Simulation summary

We ran LDA on F6 In2 Zr1 in P-3m1 ((0001) in-plane biaxial strain of -2.4%) and found that its volume is 15.9 Å^3/atom. We ran r2SCAN on α-Ti (-0.8% [1-100] uniaxial strain) and found that its volume is 17.2 Å^3/atom. Experiment gives unstrained Ti (P63/mmc) a volume of 17.66 Å³/atom (diffraction). We ran optB86b-vdW on NbRh2Al3 in P4/mmm and found that its volume is 14.4 Å^3/atom. When hexagonal WSi2 is calculated with LDA, the volume is 13.1 Å^3/atom. Experimentally, WSi2 (I4/mmm) has a volume of 13.48 Å³/atom (diffraction). When Ga1 Pt1 Rh1 Zn1 in Pmmm is calculated with r²SCAN+D3(BJ)-ATM, the volume is 13.8 Å^3/atom. We ran PBEsol on La2AuSi in Amm2 and found that its volume is 26.0 Å^3/atom. When C4 Hf1 Nb1 Ta2 in P4/mmm is calculated with SevenNet-l3i5 (machine-learned potential), the volume is 11.6 Å^3/atom. When Mg1 S2 Zn1 in I-42d is calculated with PET-OMat-S (machine-learned potential), the volume is 21.6 Å^3/atom. We ran PBEsol on Cd2 Pb1 Se1 Te2 in Cm and found that its volume is 35.3 Å^3/atom. We ran SevenNet-l3i5 (machine-learned potential) on Al2 Nb1 Pt1 in P4/mmm (+0.75% [001] uniaxial strain) and found that its volume is 15.7 Å^3/atom. We ran PBEsol on BeCdO2 in I-42d and found that its volume is 10.4 Å^3/atom. When Be1 Mg2 Se1 Te3 Zn1 in Amm2 is calculated with PET-MAD-S 1.6 (machine-learned potential), the volume is 27.8 Å^3/atom.